Computed values

Compound; Symmetry; System; Method; Remark; Result; experiment
hcp Sc; P63/mmc; -; PBEsol; without LO-TO splitting; ω_max(Γ) 235 cm⁻¹; highest zone-centre phonon = 230.5 cm⁻¹ (inelastic neutron scattering)
rorisite (CaFCl); P4/nmm, No. 129; biaxial ε_∥ = +1.5%, (001) plane; PBEsol; doubtful; reciprocal of the direction-averaged inverse hole effective mass 1.503 mₑ; -
TaVGe; P3m1; -; PBEsol; -; E_form 0.08 eV/atom; -
Ta3Ru2Ti; P4/mmm; -; PBEsol; -; "softest optical mode frequency at q = 0 (negative if unstable) 87.04 cm⁻¹; basal-plane ρ_e-ph at 300 K 32.02 micro-ohm cm; c-axis resistivity due to electron-phonon scattering at 300 K 64.00 micro-ohm cm; total EPC strength λ 0.603; conduction-electron mean free path at 300 K 5.192 nm"; -